Calculated properties

| compound | symmetry | system | functional | remark | result | experiment |
|---|---|---|---|---|---|---|
| W4Se5Te3 | Cm | - | PBE+D3(BJ) | doubtful | conduction-band effective mass 0.44 m_e | - |
| Bi2Te2Se | - | nanosheet | HSE06 | - | ionisation energy 5.77 eV | - |
| InGa3As4 | P-43m | +1.2% biaxial strain in the (001) plane | PBEsol | - | energy relative to the unstrained structure 1.979 meV atom⁻¹; half-trace of the in-plane stress tensor (compression negative) 1.082 GPa | - |
| zinc-blende CuCl | F-43m | - | HSE06 | - | calculated band gap Eg 2.35 eV | band gap 3.4 eV (sphalerite, 4.2 K, direct) |
| Ta2NbAsO10 | Amm2 | +1.5% isotropic strain within the (001) plane | PET-OMat-S+D3(BJ) (machine-learned potential) | - | atomic volume 16.5 Å³ per atom | - |
| intermetallic PtHg2 | P4/mmm | under uniaxial strain of +3% in the [110] direction | PBEsol | doubtful | mean carrier speed at the Fermi energy 9.217 10⁵ m/s | - |
| ordered InSb0.5As0.5 | P-4m2 | uniaxial strain ∥ [001]: +3%, transverse dimensions constant | MACE-MPA-0 (machine-learned potential) | - | lowest ω_opt(Γ) (< 0 if imaginary) 40.76 cm^-1 | - |
| NaCuNb2O6 (sodium copper niobium oxide) | R3 | - | SevenNet-l3i5 (machine-learned potential) | - | atomic volume 12.0 Å³ per atom | - |
| beta-Sn | - | - | PBEsol | - | atomic volume 26.8 Å³ per atom | volume 27.06 Å³/atom (298 K, diffraction) |
| intermetallic MgNiZn | Imma | P = 9 GPa | PBEsol | - | maximum first-shell bond length around nickel 2.835 Å; volume strain εV -6.857 % | - |
| HfNb4N5 (hafnium niobium nitride) | I4/mmm | uniaxial strain ∥ [001]: +1.5%, transverse dimensions constant | PBE | - | average nearest-neighbor distance ⟨dNN⟩ 2.217 Å; minimum first-shell coordination distance d_min of Nb 2.225 Å; maximum first-shell bond length around niobium 2.473 Å | - |
| rock-salt CaSe | Fm-3m | - | PBE | - | atomic volume 26.4 Å³ per atom | - |